Calculated properties

crystal	space group	system	method	remark	result	lab value
triclinic C12H10Cl2HgN2O4	P-1	-	rVV10	-	electron effective mass 5.46 mₑ	-
tetragonal WPd7	I4/mmm	-	TM	-	N(E) within ~0.2 eV of EF 0.745 states/eV per atom	-
tetragonal CsAu2P	I4_1/amd	-	SOGGA11	doubtful: it includes the strain energy of another functional's geometry	heat of formation -0.32 eV atom⁻¹	-
Co3Ru	P-6m2	-	DFT-PBEsol	-	μ_orb of the most magnetic element 0.065 Bohr magnetons	-
InGa3N3Sb	Cm	+2.4% biaxial strain in the (001) plane	AM05	-	average in-plane stress (σxx + σyy)/2 (tensile > 0) 1.820 GPa	-
tetragonal Nb8Re	I4/mmm	-	MACE-MPA-0 (machine-learned potential)	without LO-TO splitting	maximum zone-center phonon frequency (no LO-TO splitting) 222 1/cm	-
rhombohedral CoAlF6	R-3	-	PET-OMat-S (machine-learned potential)	without LO-TO splitting	maximum zone-center phonon frequency (no LO-TO splitting) 628 1/cm	-
MgCd3S3Se	Fmm2	-	MACE-MPA-0 (machine-learned potential)	-	Hill-averaged shear modulus GH 31.80 GPa; modulus of elasticity (Hill average) 82.57 GPa; Γ-point frequency of the computational cell's topmost phonon branch 263.2 1/cm; ΔE relative to the Pmmm configuration -3.762 meV per atom; Voigt-Reuss-Hill Poisson ratio ν_VRH 0.298; polycrystalline longitudinal sound velocity 4.557 km s⁻¹	-
orthorhombic Co5Pt6	Immm	-	DFT-HSE06	doubtful: it relaxed to a cell whose proportions differ from the given one's by over 8%	theoretical band-gap energy 0.00 eV	-
rhombohedral GdLiS2	R-3m	-	DFT-PBEsol	-	volume per atom 20.0 A^3/atom	-
trigonal RaBi2O6	P-31m	-	DFT-HSE06	-	density 7.595 g/cm3; mean nearest-neighbour distance 2.181 Å; lattice parameter a 5.600 Å; c-axis length 5.957 Å; average distance from the Bi site to its 6 nearest neighbors 2.102 Å	-
trigonal Ba3ScSn2O9	P-3m1	-	DFT-r2SCAN	-	heat of formation -2.72 eV atom⁻¹	-
monoclinic Mg2Pt2Si3	C2/m	-	PET-OMat-S (machine-learned potential)	-	lowest optical-branch frequency at the BZ center (negative for an imaginary mode) 73.77 1/cm	-
triclinic WOBr2I2	P1	-	r2SCAN+rVV10	-	ΔE relative to the C2/m configuration 6.198 meV per atom	-
ZnBiP	P3m1	-	DFT-r2SCAN	-	density 7.900 g/cm3; mean nearest-neighbour distance 2.603 Å; lattice parameter a 3.845 Å; c-axis length 5.012 Å; average distance from the Bi site to its 6 nearest neighbors 2.990 Å	-
orthorhombic Ga4AlInN6	Cmmm	under uniaxial strain of +1.6% in the [001] direction, other dimensions fixed	DFT-r2SCAN	-	theoretical band-gap energy 0.60 eV	-
UAg2Si2	I4/mmm	-	DFT-PBEsol	-	elastic stiffness constant C13 100.7 GPa; elastic stiffness constant C33 191.6 GPa; elastic stiffness constant C44 59.24 GPa; highest spin moment of any atom 2.138 Bohr magnetons; Voigt-Reuss-Hill Poisson ratio ν_VRH 0.303; polycrystalline longitudinal sound velocity 4.573 km s⁻¹	-
tetragonal MgZn4S3Se2	I-4m2	-	DD-r2SCANH	-	theoretical band-gap energy 3.66 eV	-
monoclinic Sr2MgAl3	Cm	-	DFT-HSE06	-	volume per atom 26.9 A^3/atom	Sr2MgAl3 (P63/mmc): volume 29.69 Å³/atom (293 K, diffraction)
monoclinic ordered Mg0.25Zn0.75Se	Cm	-	DFT-PBEsol	-	lowest optical-branch frequency at the BZ center (negative for an imaginary mode) 49.85 1/cm	-
tetragonal Cr2MoZn12	I4/m	-	PET-OMat-S (machine-learned potential)	-	heat of formation 0.12 eV atom⁻¹	-
cubic La2FeAlSe6	Fm-3m	-	r2SCAN+rVV10	-	N(E) within ~0.2 eV of EF 0.548 states/eV per atom; spin polarization near the Fermi level -34.74 %; highest spin moment of any atom 3.244 Bohr magnetons	-
SiO2	P212121	+1% biaxial strain in the (001) plane	MACE-MPA-0 (machine-learned potential)	-	E(ε) − E(0) 0.508 meV per atom; average in-plane stress (σxx + σyy)/2 (tensile > 0) 0.512 GPa	-
rhombohedral Zr2W3Cr	R-3m	-	PET-OMat-S (machine-learned potential)	-	volume per atom 17.8 A^3/atom	-
trigonal Pd2Zn3	P-3m1	ε_biax = +3% in the (0001) plane, all other strains zero	SCAN	-	theoretical band-gap energy 0.00 eV	-
Bi8Se3	R-3m	-	r2SCAN+rVV10	-	heat of formation -0.19 eV atom⁻¹	-
monoclinic Pb5SnSTeSe4	Cm	-	DFT-HSE06	-	theoretical band-gap energy 0.45 eV	-
fcc Kr	Fm-3m	-	DFT (LDA)	doubtful	mh* (harmonic average over directions) 1.903 mₑ	-
hexagonal ordered Hg0.5Zn0.5Se	P6_3mc	-	DFT-PBEsol	-	heat of formation -0.40 eV atom⁻¹	-
tetragonal ZrCoNi6	P4/mmm	-	DFT-r2SCAN	-	elastic stiffness constant C13 158.6 GPa; elastic stiffness constant C33 270.9 GPa; elastic stiffness constant C44 103.5 GPa; highest spin moment of any atom 2.178 Bohr magnetons; Voigt-Reuss-Hill Poisson ratio ν_VRH 0.322; polycrystalline longitudinal sound velocity 5.817 km s⁻¹	-
hexagonal WMo2S4Se2	P-6m2	-	r2SCAN+D3(BJ)	-	volume per atom 19.3 A^3/atom	-
monoclinic C16H8Br2As2O2	P2_1/c	-	r2SCAN+rVV10	doubtful: the cells may differ in a second way, such as a distortion that only some of them made, so their differences needn't come from the stated change	volume per atom 11.7 A^3/atom	-